{"formula": "La2WO6", "sg": "R-3", "xc": "GGA-PBE", "remark": "without LO-TO splitting", "highest zone-center phonon frequency [cm⁻¹]": 818}
{"formula": "LiNa2ClBr2", "sg": "#156", "xc": "GGA-PBE", "volume [Å³ per atom]": 23.8}
{"formula": "Sn4SSe3", "sg": "Pm", "case": "at 6 GPa", "xc": "DFT-LDA", "remark": "doubtful: the gap is so narrow that the bands may be crossed or inverted", "calculated smallest direct gap [eV]": 0.151, "experiment": "Sn4SSe3 (alloy, Pnma) at ambient pressure: band gap 0.99 eV (77 K)"}
{"formula": "Zr2PbSrO6", "sg": "#123", "xc": "SevenNet-l3i5 (machine-learned potential)", "volume [Å³ per atom]": 14.9}
{"formula": "TiF2Cl2", "sg": "#65", "case": "-0.5% biaxial strain in the (010) plane", "xc": "rev-vdW-DF2", "volume [Å³ per atom]": 22.5}
{"formula": "CsRb5Au2Ge8", "sg": "Pmm2", "case": "-0.8% biaxial strain in the (001) plane", "xc": "SevenNet-l3i5+D3(BJ) (machine-learned potential)", "volume [Å³ per atom]": 32.2}
{"formula": "MoP", "sg": "P-6m2", "case": "-2.4% biaxial strain in the (0001) plane, other dimensions held", "xc": "PET-MAD-S 1.6 (machine-learned potential)", "energy relative to the unstrained cell [meV/atom]": 22.57, "mean in-plane stress, positive in tension [GPa]": -10.87}
{"formula": "ordered ZnS0.5Se0.5", "sg": "#216", "xc": "MACE-MPA-0 (machine-learned potential)", "volume [Å³ per atom]": 22.0}
{"formula": "MnPdFe2", "sg": "#156", "case": "+1% biaxial strain in the (0001) plane", "xc": "SevenNet-l3i5 (machine-learned potential)", "remark": "not the ground state", "energy relative to the unstrained cell [meV/atom]": 4.369, "mean in-plane stress, positive in tension [GPa]": 5.164}
{"formula": "ZrTiO4", "sg": "Cm", "case": "-2.4% biaxial strain in the (010) plane", "xc": "GGA-PBEsol", "calculated band gap [eV]": 2.92, "experiment": "unstrained ZrTiO4 (alloy, Pbcn): band gap 3.65 eV (diffuse reflectance at room temperature)"}
{"formula": "Ru6AgNi", "sg": "P-6m2", "case": "on the lattice of Co6AgNi", "xc": "GGA-PBEsol", "density of states within about 0.2 eV of the Fermi level [states/eV per atom]": 1.194}
{"formula": "wurtzite AlAs", "sg": "P63mc", "xc": "GGA-PBEsol", "remark": "without LO-TO splitting", "highest zone-center phonon frequency [cm⁻¹]": 357, "experiment": "AlAs (zinc blende, F-43m): highest zone-centre phonon 363 cm⁻¹ (Raman)"}
{"formula": "GaBiN2", "sg": "#166", "xc": "revPBE", "volume [Å³ per atom]": 13.9}
{"formula": "NbZrSr2O6", "sg": "#123", "xc": "WC", "density of states within about 0.2 eV of the Fermi level [states/eV per atom]": 0.223}
{"formula": "LiBrF", "sg": "#139", "xc": "PET-MAD-S 1.6+D3(BJ) (machine-learned potential)", "volume [Å³ per atom]": 17.1}
{"formula": "tetragonal BaTiO3", "sg": "P4mm", "case": "+2% biaxial strain in the (110) plane", "xc": "MACE-MPA-0+D3(BJ) (machine-learned potential)", "volume [Å³ per atom]": 13.4, "experiment": "unstrained BaTiO3 (P4mm): volume 12.86 Å³/atom (diffraction)"}
{"formula": "MoZrSi4", "sg": "#67", "xc": "LAK", "remark": "doubtful: it includes the strain energy of another functional's geometry", "formation energy [eV per atom]": -0.24}
{"formula": "KLaO2", "sg": "#194", "case": "at 1.5 GPa", "xc": "GGA-PBEsol", "change in volume [%]": -2.056}
{"formula": "ZrSiO4", "sg": "I41/amd", "case": "+3% biaxial strain in the (100) plane", "xc": "HSE06@PBE", "calculated band gap [eV]": 6.51, "experiment": "unstrained ZrSiO4 (body-centred tetragonal, I41/amd): band gap 6.5 eV (approximate)"}
{"formula": "AlGaNAs", "sg": "#156", "case": "-1% biaxial strain in the (0001) plane", "xc": "revPBE+D3", "density of states within about 0.2 eV of the Fermi level [states/eV per atom]": 0.105}
{"formula": "α-cristobalite SiO2", "sg": "#96", "case": "+2.25% shear strain between [001] and [100]", "xc": "AM05", "calculated band gap [eV]": 5.83, "experiment": "unstrained SiO2 (quartz, P3121): band gap 9.0 eV (approximate)"}
{"formula": "Na2Te", "sg": "#194", "xc": "DFT-LDA", "remark": "doubtful: it includes the strain energy of another functional's geometry", "formation energy [eV per atom]": -0.85, "experiment": "Na2Te (II): formation enthalpy -84 kcal/mol, or -1.21 eV/atom"}
{"formula": "Fe5Co4Ni", "sg": "P4/mmm", "case": "+1% biaxial strain in the (001) plane, other dimensions held", "xc": "EAM (force field)", "energy relative to the unstrained cell [meV/atom]": 2.534, "mean in-plane stress, positive in tension [GPa]": 3.495}
{"formula": "WMg2GeO6", "sg": "#146", "xc": "B3LYP+D3(BJ)", "calculated band gap [eV]": 3.24}